First-principles data

We ran DFT-PBEsol on Ba2H3NO6 (P-62m) (+1% uniaxial strain along [0001]) and found that its lowest zone-centre optic mode frequency (negative when imaginary) is -44.64 cm^-1, its ⟨ε∞⟩ is 2.975, its long-wavelength index of refraction (isotropic average) is 1.725 and its linear birefringence (e-ray index minus o-ray index) is -0.049. In experiments on unstrained Ba2H3NO6 (P-62m), the size of the birefringence is 0.08 (at 589.6 nm, retardation in a polarizing microscope).
When rhombohedral AgHF₂ (R3̄m) is calculated with DFT-PBEsol, the polycrystalline shear modulus in the Voigt-Reuss-Hill approximation is 3.56 GPa, the polycrystalline Young's modulus (Hill) is 10.42 GPa, the elastic stiffness constant C11 is 46.53 GPa, the elastic stiffness constant C12 is 40.07 GPa and the elastic stiffness constant C13 is 47.28 GPa.
We ran DFT-PBEsol on PtNi3GeSi3 (Pm) (+1.2% uniaxial strain along [010]) and found that its maximum distance from Pt to its first-shell neighbors is 2.776 Å and its average transverse strain is -0.456 %.
We ran GW (G0W0 from PBE) on trigonal HfSSe (P3m1) and found that its calculated direct band gap is 2.437 eV.